CuAu-I-type MnPd, shear strain of +1.5% between the [100] and [001] directions; PBEsol; DOS near EF (about ±0.4 eV) 0.492 states/eV per atom; max. atomic spin moment ms 3.672 μ_B; total energy per atom referenced to zero strain 1.006 meV atom⁻¹; stress in shear 1.542 GPa [experiment: unstrained MnPd (CuAuI type, P4/mmm): ordered moment = 4.4 μB (for Mn, 298 K, neutron diffraction)]
face-centered cubic palladium; WC; DOS near EF (about ±0.2 eV) 2.152 states/eV per atom; average vF 2.923 10⁵ m/s
palladium monogermanide (space group #194); PET-OMAD-S (machine-learned potential); mean atomic volume 16.5 Å³/atom [experiment: PdGe (Pnma): volume = 15.75 Å³/atom (diffraction)]
RhCuAl₄ (space group #65); SCAN; calculated band gap Eg 0.00 eV